We ran DFT (PBE) on L10 NiCu (+4.5% biaxial strain in (100), no Poisson relaxation) and found that its ⟨dNN⟩ is 2.504 Å, its shortest Ni–neighbor distance in the first coordination shell is 2.504 Å and its maximum distance from Ni to its first-shell neighbors is 2.617 Å. When La4N2O3 (P-6m2) is calculated with SevenNet-0 (machine-learned potential), the mean atomic volume is 18.4 Å3/atom. We ran DFT (PBE) on strontium hafnate (#127) (remark: doubtful: it includes the strain energy of another functional's geometry) and found that its ΔE (vs. Cmcm phase) is 7.97 meV atom⁻¹. We ran DFT (PBE) on ordered W0.25Mo0.75Te2 (#25) (uniaxial [100] strain of +1%) and found that its calculated VBM–CBM gap is 0.73 eV. We ran DFT (PBEsol) on anti-CdCl2-type caesium oxide ((0001) biaxial strain, ε = +1%) and found that its frequency of the lowest Γ-point optical mode (negative values denote imaginary frequencies) is 51.67 cm-1, its average ε∞ is 4.615 and its orientationally averaged refractive index in the long-wavelength limit is 2.148. Measurements on GaAlO3 (alloy, R-3c) find a band gap of 6.45 eV (film, XPS energy-loss onset). When GaAlO3 (#155) (uniaxial [0001] strain of +3.6%) is calculated with HSE06@PBE, the calculated direct band gap is 5.258 eV. We ran PBE+D3(BJ) on InPS2Te2 (#5) and found that its maximum distance from Te to its first-shell neighbors is 2.785 Å. In the lab, unstrained GeO2 (P42/mnm) shows a volume of 9.20 Å³/atom (diffraction). When rutile germania (#136) ((001) biaxial strain, ε = +1%) is calculated with DFT (PBE), the mean atomic volume is 9.9 Å3/atom. When HoB2 (P6/mmm) (+1% biaxial strain in the (0001) plane) is calculated with r2SCAN meta-GGA (remark: doubtful), the density of electronic states g(E) within roughly 0.2 eV on either side of the Fermi level is 0.305 states/eV per atom and the spin polarization near the Fermi level is -6.93 %. When K5AuO2I2 (#55) (pressurized to 1 GPa) is calculated with PBE0, the calculated direct band gap is 4.389 eV. In experiments on unstrained KNi2In9 (P6/mmm), the volume is 23.64 Å³/atom (293 K, diffraction). We ran PET-OMat-S (machine-learned potential) on KNi2In9 (#191) ((11-20) biaxial strain, ε = +2%) and found that its mean atomic volume is 25.5 Å3/atom. We ran r2SCAN meta-GGA on ThPdSn (#216) (remark: without LO-TO splitting) and found that its highest-frequency Γ mode without LO–TO splitting is 137 cm-1. We ran r2SCAN meta-GGA on PdHgPb4 (I422) and found that its lattice parameter along the a axis is 7.439 Å, its lattice parameter c is 5.724 Å, its crystallographic density Dx is 11.91 g cm⁻³, its ⟨dNN⟩ is 3.049 Å, its shortest Pd–neighbor distance in the first coordination shell is 2.862 Å and its maximum distance from Pd to its first-shell neighbors is 3.142 Å. We ran r2SCAN meta-GGA on NaVS2 (#164) and found that its formation energy from the elements is -1.33 eV per atom. We ran MACE-MPA-0 (machine-learned potential) on BaPbHf2O6 (#123) (+2.25% biaxial strain in (110), no Poisson relaxation) and found that its energy relative to the unstrained structure is 17.05 meV atom⁻¹ and its average in-plane stress (tensile positive) is 7.846 GPa. When BaHfO2S (#123) is calculated with CHGNet 0.3.0 (machine-learned potential), the frequency of the lowest Γ-point optical mode (negative values denote imaginary frequencies) is -95.51 cm-1.